Computed values

aluminum arsenide (AlAs) was studied in GGA-PBEsol, where its theoretical electronic band gap equals 1.3 eV. Measurements on it find a band gap of 2.16 eV. CaRh$_{2}$Si$_{2}$ [I4/mmm, no. 139] was studied in GGA-PBEsol, where its theoretical electronic band gap equals 0.0 eV.